Calculated properties

The (100) surface plane of SrCu2O3 (Pmmn) (4.0 Å slab) was studied in PBEsol (remark: doubtful: it includes the strain energy of another functional's geometry), where its E_surf equals 1.14 J/m^2.

Ni substituting for Pt in Mg2PtSi (P63/mmc) (1 in 8) was studied in PBE (remark: doubtful: it includes the strain energy of another functional's geometry), where its ΔE_sub equals 1.48 eV.

Within PBEsol, a film with its surfaces parallel to the (110) planes of TiNbRu2 (thickness ≈ 9 Å) is found to have a vacuum work function of 4.54 eV.

TiSn2S4Se2 (Cm) was studied in LDA, where its heat of formation equals -0.70 eV atom⁻¹.

Na2BaMgP2O8 (P-3) was studied in PBE, where its mean electronic dielectric constant ε∞ equals 2.790, its zero-frequency electronic refractive index (directional average) equals 1.670 and its birefringence n∥ − n⊥ relative to the optic axis equals -0.008.

Within LDA, a Cu_i^{×} center in HZO (P-4m2) (24-atom supercell, referenced to the pure elements) (remark: doubtful: it includes the strain energy of another functional's geometry) is found to have an E_f of 5.42 eV.

Within LDA, the (100) surface plane of Hf4AgCu (C2/m) (11.3 Å slab) is found to have a density of states within about 0.2 eV of the Fermi energy of 1.500 states/eV per atom.

monoclinic InGaO3 (C2/m) was studied in r2SCAN (remark: doubtful: it includes the strain energy of another functional's geometry), where its heat of formation equals -1.98 eV atom⁻¹.

Within PBEsol, a (11-20) film of MoC (about 7 Å thick, with Si for the outermost C) is found to have a density of states within about 0.2 eV of the Fermi energy of 0.600 states/eV per atom.

The (100) surface plane of Ga3PSb2 (Imm2) (6.2 Å slab) was studied in PET-OMat-S+D3(BJ) (machine-learned potential), where its E_surf equals 0.74 J/m^2.

Within PET-MAD-S 1.6 (machine-learned potential), HfPtSe3Te (Pm) (remark: doubtful: it includes the strain energy of another functional's geometry) is found to have a heat of formation of -0.84 eV atom⁻¹.

Within HSE06, Cd2HfTiO6 (R3) (remark: doubtful: it includes the strain energy of another functional's geometry) is found to have a formation energy referenced to the R3c phases of CdHfO3 and CdTiO3 of 10.50 meV per atom.

Ga4Al2P5N (C2) was studied in PBEsol, where its calculated width of the largest electronic gap close to EF equals 0.877 eV and its calculated E_gap (HOMO-LUMO) equals 0.877 eV.

The (111) surface plane of magnesium phosphide (Pn-3m) (13.8 Å slab) was studied in PET-OMAD-S+D3(BJ) (machine-learned potential), where its E_surf equals 0.68 J/m^2.

Within Stillinger-Weber (force field), the (10-10) surface plane of 2H-zinc sulfide (16.7 Å slab) is found to have an E_surf of 1.03 J/m^2.

The (100) surface plane of ZrPtGe2 (Pmn21) (6.2 Å slab) was studied in PW91 (remark: doubtful: it includes the strain energy of another functional's geometry), where its E_surf equals 1.18 J/m^2.

The (010) surface plane of Ge5STe4 (Cm) (8.1 Å slab) was studied in PBE, where its E_vac − E_CBM equals 4.00 eV.

A 2D form of monoclinic indium monoselenide (1 layer thick) was studied in PBE+D3, where its VBM depth below vacuum equals 5.40 eV.

Within revPBE, the (100) surface plane of FeSnAs (Pmn21) (7.5 Å slab) (remark: doubtful) is found to have a density of states within about 0.2 eV of the Fermi energy of 0.599 states/eV per atom.

Within r2SCAN, a (110) film of CuAl (about 10 Å thick, with Bi for the outermost Al) is found to have a density of states within about 0.2 eV of the Fermi energy of 0.416 states/eV per atom.

Within r2SCAN+rVV10, Ir substituting for Pt (11-fold site) in Pt5SbSi (P4/mmm) (20% Ir) is found to have a density of states within about 0.4 eV of the Fermi energy of 0.256 states/eV per atom.

Within MACE-MPA-0 (machine-learned potential), HfTiMo2O8 (P2) is found to have an elastic Debye temperature θD of 343.1 K.

The (100) surface plane of Ga4AlAs5 (I-4) (9.1 Å slab) was studied in PBE, where its E_surf equals 0.86 J/m^2.

Within PBEsol, a 2D form of Cr2Br5Cl is found to have a calculated Eg of 1.55 eV.

Within PBE, Pd2Pt2GeSi3 (Pm) is found to have a formation energy referenced to the Pm phases of Pt4GeSi3 and Pd4GeSi3 of -8.570 meV per atom.

A Sn_Nb center (site 1 of 3) in Nb3RuN4 (P3m1) (8.33% Sn doping, -0.75% biaxial strain in the (0001) plane) was studied in PBEsol, where its density of states within about 0.4 eV of the Fermi energy equals 0.415 states/eV per atom.

Within GW (G₀W₀@PBE), In3AsP2 (Cmc21) is found to have a calculated Eg of 0.85 eV.

Within PBEsol, the (110) surface plane of CoNiGeSi (Pmm2) (6.7 Å slab) (remark: doubtful: the cell's symmetry or starting geometry may have kept it from a lower structure) is found to have an E_surf of 1.30 J/m^2.

The (001) surface plane of moganite (silica) (C2/c) (13.7 Å slab) was studied in PBE0@PBE, where its calculated lowest direct bandgap equals 4.804 eV. As measured, bulk SiO2 (P42/mnm) has an optical gap of 8.75 eV (single crystal, 290 K, optical absorption threshold).

A 2D form of SnGeSe4 was studied in PBE+D3(BJ), where its VBM depth below vacuum equals 5.86 eV.

Within PBE, the (010) surface plane of copper diselenide (Pnnm) (9.2 Å slab) (remark: doubtful: it includes the strain energy of another functional's geometry) is found to have an E_surf of 0.16 J/m^2.

A Cu_Ag center in La2AuAgSb4 (P-4m2) (1 in every 4 substituted) was studied in PBEsol, where its ΔE_sub equals 0.19 eV.